First-principles data

ordered TlCl0.4Br0.6 (space group No. 12) was studied in r²SCAN+rVV10 (remark: doubtful), where its hole effective mass (harmonic mean over directions) equals 0.409 mₑ.

Within vdW-DF2, PbGe8Si3 (space group P3m1) (at 4 GPa) (remark: without LO-TO splitting) is found to have a highest optical phonon frequency at Γ of 371 cm^-1.

Within DFT (PBEsol), Fr4Na4Te3Se (space group I4mm) (+1% uniaxial strain along [110]) (remark: without LO-TO splitting) is found to have a highest optical phonon frequency at Γ of 183 cm^-1.

VRu2 (space group Immm) (+1.6% biaxial strain in the (100) plane) was studied in WC, where its electronic density of states near the Fermi level (within about 0.2 eV) equals 1.427 states/eV per atom and its average Fermi velocity equals 3.168 10⁵ m/s.

Experimentally, TiO2 (I41/amd) has a volume of 11.36 Å³/atom (diffraction). Within GFN1-xTB (tight binding), anatase (TiO2) is found to have a V/N of 10.2 Å³/atom.

K2TlVSe4 (space group No. 121) (uniaxial strain ε = -1% along [001]) was studied in r2SCAN meta-GGA, where its V/N equals 30.4 Å³/atom.

Au2Al2SeS3 (space group Cm) was studied in DFT (PBEsol), where its lowest ω_opt(Γ) (< 0 if imaginary) equals 50.77 cm^-1, its direction-averaged optical dielectric constant equals 6.890 and its directionally averaged long-wavelength refractive index equals 2.625.

Within PET-OMat-S (machine-learned potential), Ti2Si3C5 (space group No. 44) (remark: without LO-TO splitting) is found to have a highest optical phonon frequency at Γ of 811 cm^-1.

Within DFT (PBEsol), ordered In0.8Ga0.2As (space group No. 44) is found to have a Debye temperature derived from elastic moduli of 252.0 K.

Within r²SCAN+D3(BJ)-ATM, HfSi2C3 (space group P3m1) is found to have a lowest ω_opt(Γ) (< 0 if imaginary) of -30.77 cm^-1, a direction-averaged optical dielectric constant of 10.12 and a directionally averaged long-wavelength refractive index of 3.181.

Within HSE06 hybrid DFT, InGa3Al4N8 (space group No. 160) is found to have a formation energy of -0.89 eV atom⁻¹.

ordered HgS0.75Se0.25 (space group No. 31) was studied in DFT-LDA (remark: doubtful: it includes the strain energy of another functional's geometry), where its formation energy equals -0.21 eV atom⁻¹.

Ti3Sn (space group No. 59) (with the lattice vectors of Ti3Al) was studied in mBEEF, where its calculated electronic band gap equals 0.00 eV.

Within DFT-LDA, V4CoZn (space group No. 123) is found to have an electronic density of states near the Fermi level (within about 0.2 eV) of 1.195 states/eV per atom.

Within DFT (PBEsol), BaPtP (space group P-6m2) is found to have a basal-plane resistivity due to electron-phonon scattering at 300 K of 33.10 μΩ·cm, a phonon resistivity ρph parallel to c at T = 300 K of 609.2 μΩ·cm, an electron-phonon coupling constant λ of 0.824 and a 300 K electron mean free path of 3.421 nm.

ZrTi2GeO8 (space group No. 82) was studied in r2SCAN meta-GGA, where its lowest ω_opt(Γ) (< 0 if imaginary) equals 138.6 cm^-1.

Within r2SCAN meta-GGA, LaLuV2O8 (space group I-4m2) (-0.5% biaxial strain in the (001) plane) is found to have a V/N of 13.9 Å³/atom.

Cs2Rb2K3NaS4 (space group Fmm2) was studied in HSE06 hybrid DFT, where its calculated electronic band gap equals 3.21 eV.

Within r2SCAN meta-GGA, AlVO4 (space group No. 63) is found to have an incompressibility of 121 GPa.

Within HSE12s, GeSi5 (space group No. 119) (uniaxial strain ε = -3% along [110]) is found to have a calculated lowest direct band-gap energy E_dir of 1.077 eV.

La2CrMoO8 (space group C2) (+2% uniaxial strain along [001]) was studied in DFT (PBEsol), where its largest atomic spin magnetic moment equals 1.425 Bohr magnetons and its strain-induced change in total energy equals 0.415 meV/atom.

When unstrained Li3N (P6/mmm) is measured, the band gap is 2.2 eV (300 K). Li3N (space group No. 221) (uniaxial strain ε = +2% along [001]) was studied in DFT (PBEsol), where its calculated electronic band gap equals 0.79 eV.

Within optB88-vdW, BaNb2O6 (space group No. 12) (-2.4% [001] uniaxial strain, lateral dimensions fixed) is found to have a strain-induced change in total energy of 4.511 meV/atom and a uniaxial tensile stress (negative in compression) of -3.997 GPa.

beta-Mg2P2O7 was studied in SCAN+rVV10, where its calculated lowest direct band-gap energy E_dir equals 6.568 eV.